Computed values

| Compound | Symmetry | Case | measured | Functional | Remark | ω_max(Γ) [cm^-1] |
|---|---|---|---|---|---|---|
| WCuAl2 | P4/mmm | - | - | EAM (force field) | doubtful: it relaxed to a cell whose proportions differ from the given one's by over 8%; without LO-TO splitting | 305 |
| Rb2AcBiS4 | P2/m | at 6 GPa | - | DFT (PBEsol) | without LO-TO splitting | 280 |
| WHfVO6 | P2 | - | - | DFT (PBEsol) | without LO-TO splitting | 925 |
| Cd2ScZn | F-43m | - | - | DFT (PBEsol) | without LO-TO splitting | 205 |
| Zn6Se2TeS3 | P1 | - | - | r2SCAN meta-GGA | without LO-TO splitting | 313 |
| HgZn4STe4 | R3m | +0.5% uniaxial strain along [1-100] | - | Stillinger-Weber (force field) | without LO-TO splitting | 393 |
| V2PdAsS4 | P-3m1 | - | - | PET-MAD-S 1.6 (machine-learned potential) | without LO-TO splitting | 479 |
| CaZn3O4 | P-4m2 | - | - | BLYP | without LO-TO splitting | 536 |
| CsNa2Bi | Fm-3m | - | - | SOGGA | without LO-TO splitting | 121 |
| Zr3N2 | R-3m | +2.4% uniaxial strain along [1-100] | - | r2SCAN meta-GGA | without LO-TO splitting | 473 |
| α-V2O5 | Pmmn | +3% uniaxial strain along [010] | unstrained V2O5 (layered V2O5 (PDF 41-1426), Pmmn): highest zone-centre phonon = 996 cm⁻¹ (powder, operando Raman spectroscopy) | HSE06 hybrid DFT | doubtful: it relaxed to a cell whose proportions differ from the given one's by over 8%; without LO-TO splitting | 1129 |
| luzonite Cu3AsS4 | - | +1% uniaxial strain along [100] | - | r2SCAN meta-GGA | without LO-TO splitting | 329 |
| In4AsSb3 | Amm2 | - | - | DFT (PBEsol) | without LO-TO splitting | 194 |
| Ti2RuZn | P4/mmm | -1% uniaxial strain along [001] | - | r2SCAN meta-GGA | without LO-TO splitting | 316 |
| CaPt3B2 | P6/mmm | - | - | DFT (PBEsol) | without LO-TO splitting | 574 |
| Cs3RbPd2Te4 | C2 | at 1 GPa | - | r2SCAN meta-GGA | without LO-TO splitting | 196 |